Compound & Symmetry & Case & Theory & Result & lab value \\
\hline
monoclinic Sn2PbTe3 & #15 & - & B3PW91 & calculated minimum vertical band gap 0.943 eV & - \\
Al4PSb3 & R3m & - & DFT-HSE06 & calculated minimum vertical band gap 0.943 eV & - \\
monoclinic SbIn3S6 & #11 & - & HSEsol & calculated minimum vertical band gap 2.240 eV & - \\
orthorhombic Pb2HgS3 & #71 & - & DFT-HSE06 & calculated minimum vertical band gap 1.627 eV & - \\
Cu2CdSiS4 & I-42m & - & DD-r²SCANH & calculated minimum vertical band gap 2.341 eV; median optical transition energy E_med 6.888 eV & Cu2CdSiS4 (orthorhombic, Pmn21): band gap 2.45 eV \\
orthorhombic BaSiO3 & - & at 1.5 GPa & SCAN+rVV10 & calculated minimum vertical band gap 5.451 eV & - \\
tetragonal ordered Ca3Si0.5Ge0.5O & #123 & - & DFT-HSE06 & calculated minimum vertical band gap 0.476 eV; G_Hill 55.18 GPa; Young's modulus E in the Hill approximation 128.4 GPa; C11 136.8 GPa; C12 27.04 GPa; C13 27.05 GPa & Ca3Si0.5Ge0.5O (alloy, Pnma): band gap 0.84 eV (diffuse reflectance) \\
trigonal MoF6 & #162 & at 1.5 GPa & HSE06+D3 & calculated minimum vertical band gap 6.039 eV & - \\
ZnTa2O6 & P42/mnm & - & DFT-HSE06 & calculated minimum vertical band gap 4.435 eV; mh* (harmonic average over directions) 1.842 m0 & ZnTa2O6 (Pbcn): band gap 4.36 eV \\
tetragonal Y2TeO6 & #121 & - & HSE12s & calculated minimum vertical band gap 4.591 eV & - \\
monoclinic TiSi2O6 & #5 & - & DFT-HSE06 & calculated minimum vertical band gap 6.189 eV & - \\
orthorhombic MoS3 & #62 & +1.2% biaxial strain in the (001) plane & DFT (LDA) & calculated minimum vertical band gap 1.131 eV & - \\